DFT results

Within B3LYP, beta-SrCN2 [R-3m] (structure from r2SCAN relaxation) is found to have a calculated band gap of 4.68 eV.

Within BLYP, Pb2O3 [P21/c] is found to have an a-axis length of 7.822 Å, a lattice constant b of 5.865 Å, a c lattice constant of 8.104 Å and a ∠(a, c) of 112.24 degrees.

tetragonal zircon VBiO4 [I41/amd] was studied in r2SCAN meta-GGA, where its bulk elastic modulus equals 125 GPa. As measured, VBiO4 (C2/c) has a bulk modulus of 150 GPa.

B1 LiH was studied in DFT (PBE), where its static dielectric constant ε0 equals 15.0. Experiment gives it a static permittivity of 12.9 (298 K, lithium-7 isotope).

Within r2SCAN meta-GGA, AuCl3 [P21/c] is found to have an a-axis length of 6.677 Å, a lattice constant b of 11.155 Å, a c lattice constant of 6.563 Å and a ∠(a, c) of 113.83 degrees. Experiment gives AuCl3 (P21/c) a = 6.57, b = 11.04, c = 6.44 Å (X-ray cell quoted from Acta Cryst. 11, on the paper's own axes).

Within revPBE+D3, MoPt2-type Pt2V is found to have an a-axis length of 2.697 Å, a lattice constant b of 3.764 Å and a c lattice constant of 8.258 Å. In the lab, it shows a = 2.724, b = 8.302 Å (X-ray powder diffraction, on the paper's own axes).

orthorhombic PdS2 (structure from r2SCAN relaxation) was studied in DD-r2SCANH with spin-orbit coupling, where its calculated direct band gap equals 1.75 eV.

Within DFT (PBE), cubic Laves phase Al2Gd is found to have an orientation-averaged shear modulus G of 60.5 GPa, a Young's modulus of a randomly oriented polycrystal of 143 GPa, an aggregate Poisson's ratio of 0.184, a stiffness matrix element C11 of 162 GPa, a stiffness matrix element C12 of 32.7 GPa and a stiffness matrix element C13 of 32.7 GPa. In experiments on it, the C11 is 161 GPa and the C12 is 34.92 GPa (4 K, measured elastic constants).

Within r2SCAN meta-GGA, FeNaO2 [Pna21] is found to have an atomic volume of 13.4 Å³ per atom. As measured, FeNaO2 (Pna21) has a volume of 13.60 Å³/atom (diffraction).

chalcopyrite ZnSiAs2 [I-42d] was studied in HSEsol, where its electronic part of the relative permittivity (εel) equals 10.3. Experimentally, it has an electronic permittivity of 10.308 (in the basal plane).

Within rVV10, B2 RhHf is found to have a net magnetization of 0.00 μ_B/atom.

Within AM05, kagome Fe3Sn2 [R-3m] is found to have a net magnetization of 1.19 μ_B/atom. In the lab, Fe3Sn2 (R-3m) shows a net moment of 1.26 μB/atom (roughly, at 5 K, by magnetometry, on a single crystal).